We ran r²SCAN on a freestanding sheet of MnLa2Se2Te2 and found that its E_vac − E_CBM is 4.80 eV.
When Fe7Sn4 (P-6m2) is calculated with AM05, the DOS within ~0.4 eV of EF is 0.945 states/eV per atom, the degree of spin polarisation around EF is -52.24 % and the maximum atom-resolved spin moment is 2.499 μB.
We ran PBEsol on KInP2S7 (C2) ((010) plane strained biaxially by +3%, remaining dimensions unchanged) and found that its strain energy is 5.394 meV per atom and its mean biaxial stress (tension positive) is 1.143 GPa.
We ran GFN1-xTB (tight binding) on BAl3P2As2 (P3m1) and found that its shear modulus (VRH average) is 37.08 GPa, its VRH Young's modulus is 96.68 GPa, its elastic tensor component C11 is 134.2 GPa, its elastic tensor component C12 is 59.80 GPa, its elastic tensor component C13 is 43.30 GPa and its elastic tensor component C33 is 179.2 GPa.
When NaCl-type InSb is calculated with PBEsol, the D_calc is 7.136 g cm⁻³, the mean nearest-neighbor separation is 3.019 angstrom, the a-axis length is 6.039 angstrom and the average nearest-neighbor distance at the 6-coordinate In site is 3.019 angstrom. When InSb (zincblende, F-43m) is measured, the density is 5.7751 g/cm³ (300 K).
We ran MACE-MPA-0 (machine-learned potential) on Cu2H2OS (Pm) (biaxially strained by +1.6% in the (001) plane) (remark: without LO-TO splitting) and found that its ω_max(Γ) is 3480 1/cm.
We ran PBE+D2 on tetragonal CoFe (pressurized to 7.5 GPa) (remark: doubtful) and found that its average vF is 3.575 10⁵ m/s.
When PdPt3Ge2Si2 (Pm) (same cell size and shape as PdNi3Ge2Si2) is calculated with PBEsol, the DOS within ~0.2 eV of EF is 0.222 states/eV per atom.
We ran GLLB-SC on a freestanding sheet of GaSe (uniaxial strain εxx = +1.5%, x ∥ shortest lattice vector) and found that its electron effective mass m* is 0.17 m_e.
When Hf2N (P42/mnm) (+2.4% biaxial strain in the (110) plane) is calculated with PBEsol, the volume per atom is 15.5 Å^3/atom.
When ordered PbZr0.5Ti0.5O3 (Fm-3m) is calculated with PBEsol, the D_calc is 8.251 g cm⁻³, the mean nearest-neighbor separation is 2.144 angstrom, the a-axis length is 8.056 angstrom and the average nearest-neighbor distance at the 12-coordinate Pb site is 2.849 angstrom.
We ran SevenNet-0 (machine-learned potential) on ordered Sn0.5Si0.5O2 (P21) and found that its volume per atom is 16.6 Å^3/atom.
When Cd (Fm-3m) is calculated with PBE, the volume per atom is 22.2 Å^3/atom. When Cd (P63/mmc) is measured, the volume is 21.59 Å³/atom (diffraction).
When NaYbSe2 (R-3m) is calculated with r²SCAN, the volume per atom is 24.5 Å^3/atom. Experimentally, it has a volume of 24.67 Å³/atom (298 K, diffraction).
When SnSSe (R3m) (same cell size and shape as WSSe) is calculated with rev-vdW-DF2, the DOS within ~0.2 eV of EF is 0.640 states/eV per atom and the average vF is 6.713 10⁵ m/s.
We ran PBE on RuVO3 (R3c) (remark: not the ground state) and found that its D_calc is 6.589 g cm⁻³, its mean nearest-neighbor separation is 1.959 angstrom, its a-axis length is 4.838 angstrom, its c-axis lattice parameter is 14.92 angstrom and its average nearest-neighbor distance at the 6-coordinate Ru site is 2.060 angstrom.